Calculated properties

We ran HSE06@PBE on monoclinic yttrium niobium oxide (YNbO4) in P21/c, No. 14 and found that its calculated VBM–CBM gap is 4.12 eV. As measured, YNbO4 (C2/c) has a band gap of 4.1 eV (powder, absorption edge and luminescence excitation).

When rhombohedral Cd2AsI in R-3m, No. 166 (+2% isotropic strain within the (10-10) plane) is calculated with DFT-PBEsol, the calculated VBM–CBM gap is 0.00 eV.

When W2RuAl5 in P4/mmm (+1.12% shear strain between [100] and [001]) is calculated with DFT (r2SCAN), the calculated VBM–CBM gap is 0.00 eV.

When tetragonal cesium tin cadmium iodide (Cs2SnCdI6) in P4/m, No. 83 (+1.5% biaxial strain in (100), no Poisson relaxation) is calculated with DFT-PBE, the calculated VBM–CBM gap is 0.76 eV.